ZnCaSe2 (P3m1) by rSCAN => hole eff. mass (directional harmonic avg.) 0.704 m₀
TiAl (P-3m1) by PET-OMAD-S (machine-learned potential) => volume 16 Å^3/atom
SnAuY (P63mc) by GGA-PBE => density of states within about 0.2 eV of the Fermi energy 0.146 states/eV per atom
rock-salt TaC, 15 GPa by PET-OMAD-S (machine-learned potential) (remark: without LO-TO splitting) => maximum zone-center phonon frequency (no LO-TO splitting) 611 cm^-1
zinc-blende GaAs (F-43m), +3% uniaxial strain parallel to [001] by GW (G0W0 from PBEsol) => calculated minimum direct band gap 1.001 eV [experiment: unstrained GaAs (F-43m): band gap = 1.42 eV (300 K)]
ZnO (F-43m), -1.2% uniaxial strain along [110] by LDA => hole eff. mass (directional harmonic avg.) 0.352 m₀, strain energy 0.589 meV per atom, tension-positive uniaxial stress -1.366 GPa [experiment: unstrained ZnO (P63mc): hole mass = 0.59 m_e (overall value)]
face-centered tetragonal In by r²SCAN => volume 26 Å^3/atom [experiment: volume = 26.14 Å³/atom (diffraction)]
TaTi2C2N (P-3m1) by LDA => calculated bandgap energy 0.0 eV
AlB2-type YB2 (P6/mmm) by revPBE => density of states within about 0.4 eV of the Fermi energy 0.325 states/eV per atom
ZnLa (Pm-3m) by GGA-PBEsol => volume 25 Å^3/atom [experiment: volume = 26.37 Å³/atom (diffraction)]
zinc-blende GaP, 0.5 GPa by PW91 => calculated minimum direct band gap 1.847 eV [experiment: GaP (F-43m) at ambient pressure: smallest direct gap = 2.9 eV (0 K)]
Li2O (Fm-3m) by GW (G0W0 from PBE) => calculated minimum direct band gap 7.848 eV